When tetragonal intermetallic TaNi2Cu (No. 139) is calculated with r2SCAN meta-GGA, the shear modulus is 76 GPa and the Young's modulus (Y) is 204 GPa.
We ran r2SCAN+D4 on rhombohedral lithium thorium bismuth telluride (Li4Th2Bi2Te3) (No. 166) and found that its shear modulus is 15 GPa and its Young's modulus (Y) is 38 GPa.
We ran r2SCAN+rVV10 on Hf3N4 (R-3m) and found that its shear modulus is 78 GPa and its Young's modulus (Y) is 210 GPa.
When hexagonal gadolinium scandium sulfide (GdSc3S6) (No. 176) is calculated with r2SCAN meta-GGA, the shear modulus is 18 GPa and the Young's modulus (Y) is 50 GPa.
We ran r2SCAN meta-GGA on monoclinic hafnium titanium nitride (HfTi4N5) (No. 12) and found that its shear modulus is 184 GPa and its Young's modulus (Y) is 452 GPa. Measurements on Ti0.8Hf0.2N (alloy, Fm-3m) find a Young's modulus of 447 GPa (film, Berkovich nanoindentation).
When orthorhombic Ba4Sb2Te (No. 62) is calculated with r2SCAN+rVV10, the shear modulus is 13 GPa and the Young's modulus (Y) is 33 GPa.
We ran r2SCAN+rVV10 on inverse perovskite Ba3PbO (No. 221) and found that its shear modulus is 28 GPa and its Young's modulus (Y) is 69 GPa.
When cubic intermetallic Th4Os3 (No. 220) is calculated with r2SCAN meta-GGA, the shear modulus is 21.4 GPa and the Young's modulus (Y) is 60.1 GPa.
We ran r2SCAN+U+rVV10 on TaVO5 (P21/c) and found that its shear modulus is 74 GPa and its Young's modulus (Y) is 187 GPa.
When tetragonal intermetallic CaPt2Al2 (No. 139) is calculated with r2SCAN meta-GGA, the shear modulus is 39 GPa and the Young's modulus (Y) is 104 GPa.
When cubic potassium zinc indium fluoride (K3Zn4InF12) (No. 229) is calculated with r2SCAN+rVV10, the shear modulus is 39 GPa and the Young's modulus (Y) is 102 GPa.
We ran r2SCAN meta-GGA on cubic intermetallic ScCoPtGa (No. 216) and found that its shear modulus is 63 GPa and its Young's modulus (Y) is 165 GPa.